DFT results

[r2SCAN+rVV10] InMoO₆ (P2₁/m): mean atomic volume = 16.2 Å³ per atom
[DFT (r2SCAN)] LaVMn2 (P21/c): mean atomic volume = 20.4 Å³ per atom
[HSEsol] cubic double perovskite caesium silver indium bromide: mean atomic volume = 32.6 Å³ per atom
[DFT (r2SCAN)] Ca4SnBi4 (P3m1): mean atomic volume = 34.3 Å³ per atom
[DFT (r2SCAN)] VNb₂N₃ (P6̄m2): mean atomic volume = 10.2 Å³ per atom
[DFT (r2SCAN)] Al3C2N (R-3m): mean atomic volume = 10.9 Å³ per atom
[DFT (r2SCAN)] MoZrN₂ (Pnma): mean atomic volume = 11.0 Å³ per atom
[r2SCAN+rVV10] wurtzite mercury(II) telluride (P6₃mc): mean atomic volume = 34.8 Å³ per atom [lab value: HgTe (F-43m): volume 33.85 Å³/atom (diffraction)]
[DFT (r2SCAN)] Na4Ba8IBr3O24 (Pm-3m): mean atomic volume = 13.9 Å³ per atom
[DFT (r2SCAN)] W5AuBi (P4mm): mean atomic volume = 18.6 Å³ per atom
[DFT (r2SCAN)] Ga₅Cr (P1̄): mean atomic volume = 18.1 Å³ per atom
[r2SCAN+rVV10] Zn₃Co₂Sb₄ (C2/m): mean atomic volume = 19.3 Å³ per atom
[DFT (r2SCAN)] Hf₃In₄O₁₂ (R3): mean atomic volume = 12.2 Å³ per atom
[DFT (r2SCAN)] CrScCAs (P6₃mc): mean atomic volume = 13.8 Å³ per atom
[DFT (r2SCAN)] InFeO₃ (Pnma): mean atomic volume = 10.8 Å³ per atom [lab value: InFeO3 (P63/mmc): volume 11.67 Å³/atom (296 K, diffraction)]
[r2SCAN+U] V₂SiO₆ (Pnma): mean atomic volume = 10.5 Å³ per atom
[r2SCAN+rVV10] GaC3N5 (P21/c): mean atomic volume = 9.7 Å³ per atom
[DFT (r2SCAN)] Cs2RbFe2GaO6 (P21): mean atomic volume = 17.8 Å³ per atom
[r2SCAN+U] Ru₂Mn₃Ba₅O₁₅ (R3̄m): mean atomic volume = 13.4 Å³ per atom
[DFT (r2SCAN)] Hf₂Ag₂O₅ (P1̄), treated as non-magnetic: mean atomic volume = 14.9 Å³ per atom
[DFT (r2SCAN)] cobalt monoboride (CoB) (I4₁/amd): mean atomic volume = 7.7 Å³ per atom [lab value: CoB (Pnma): volume 7.86 Å³/atom (diffraction)]
[DFT (r2SCAN)] Zr₂Ge₃ (Pmmn): mean atomic volume = 18.5 Å³ per atom
[DFT (r2SCAN)] ScKCs₂F₆ (Fm3̄m): mean atomic volume = 19.3 Å³ per atom
[r2SCAN+rVV10] Be₃HgO₄ (P1): mean atomic volume = 9.3 Å³ per atom
[r2SCAN+rVV10] HfPb₅O₈ (P2/m): mean atomic volume = 17.9 Å³ per atom
[r2SCAN+rVV10] BiSbSe₄ (C2/m): mean atomic volume = 27.6 Å³ per atom
[DFT (r2SCAN)] TaB₆ (R3̄m): mean atomic volume = 8.2 Å³ per atom
[DFT (r2SCAN)] AlIn₅Nb (Pm): mean atomic volume = 23.7 Å³ per atom
[HSEsol] Rh2WO6 (P42/mnm): mean atomic volume = 10.4 Å³ per atom
[r2SCAN+rVV10] MnLiAs (P4/nmm): mean atomic volume = 17.1 Å³ per atom [lab value: volume 18.72 Å³/atom (diffraction)]
[r2SCAN+U] Cu2Ni2O5 (Pnnm): mean atomic volume = 10.1 Å³ per atom
[r2SCAN+U] Zn2CoMnO4 (Pm): mean atomic volume = 12.2 Å³ per atom